| Compound | Symmetry | Case | Functional | Remark | Result | experiment |
|---|---|---|---|---|---|---|
| Mg$_{2}$AuCd | Fm-3m, #225 | - | SevenNet-0 (machine-learned potential) | - | bulk modulus B 64 GPa | - |
| ZnNaHCl2 | #47 | at 10 GPa | PBE | - | electron band mass 0.72 m_0 | - |
| tetragonal HfO$_{2}$ | - | -1% biaxial strain parallel to (110) | MACE-MPA-0 (machine-learned potential) | - | strain energy 2.884 meV atom⁻¹; average in-plane stress (tensile positive) -4.229 GPa | - |
| SnSi$_{3}$Ge$_{4}$ | R3m, #160 | - | PBEsol | - | density of states N(E) averaged over approximately E$_{F}$ ± 0.2 eV 0.061 states/eV per atom | - |
| ScAlN$_{2}$ | R-3m, #166 | - | GW (G0W0 from PBE) | - | computed E$_{gap}$ 1.96 eV | - |
| KSrCO$_{3}$F | P-6m2, #187 | +3% uniaxial deformation along [0001] | PBE+D3(BJ)-ATM | - | cell volume per atom 16.6 Å^3/atom | unstrained KSrCO3F (P-6m2): volume = 16.07 Å³/atom (293 K, diffraction) |
| InAlO$_{3}$ | P6$_{3}$/mmc, #194 | -0.5% biaxial strain parallel to (0001) | GW (G0W0 from PBE) | - | computed smallest valence-to-conduction band gap at the same k-point 4.496 eV | - |
| CuAlSiSe$_{4}$ | Aem2, #39 | - | r2SCAN | doubtful: it includes the strain energy of another functional's geometry | formation energy -0.52 eV atom⁻¹ | - |
| Mn$_{2}$STe | Cm, #8 | - | r2SCAN+rVV10 | - | magnetic moment per atom 2.50 μ_B/atom | - |
| GdPt$_{2}$Si$_{2}$ | I4/mmm, #139 | - | MACE-MPA-0 (machine-learned potential) | - | cell volume per atom 17.5 Å^3/atom | GdPt2Si2 (P4/nmm): volume = 17.17 Å³/atom (diffraction) |
| Si$_{2}$CO$_{6}$ | C2, #5 | +1.2% uniaxial deformation along [010] | LDA | - | hole effective mass (harmonic mean over directions) 2.671 m_0; strain energy 0.387 meV atom⁻¹; σ$_{uniaxial}$ (tensile > 0) 1.324 GPa | - |
| MgZn$_{2}$Se$_{3}$ | P3m1, #156 | - | HSE06@PBE | - | computed smallest valence-to-conduction band gap at the same k-point 2.543 eV | - |